DFT results

- calcium tungstate (I41/amd): DFT (PBEsol) volume 15.0 Å³ per atom [measured: CaWO4 (I41/a): volume 13.04 Å³/atom (298 K, diffraction)]
- Lu-In compound LuIn (P4/mmm): PET-MAD-S 1.6 (machine-learned potential) highest zone-centre vibration of the computed cell 142.9 cm⁻¹
- Tl2In3P3S3 (Pm): DFT (r2SCAN) volume 27.5 Å³ per atom
- Mn-Rh-Al compound MnRh2Al3 (P4/mmm): optB88-vdW net moment 0.36 μB per atom